Simulation summary

At the PBE level, Cu2InAlSe4 (P-3m1) (remark: without LO-TO splitting) shows a maximum zone-center phonon frequency (no LO-TO splitting) of 338 1/cm.
In the lab, SnO2 (P42/mnm) shows a volume of 11.92 Å³/atom (diffraction). At the r2SCAN level, α-PbO2-type SnO2 (Pbcn, No. 60) shows a volume per atom of 11.9 Å³ per atom.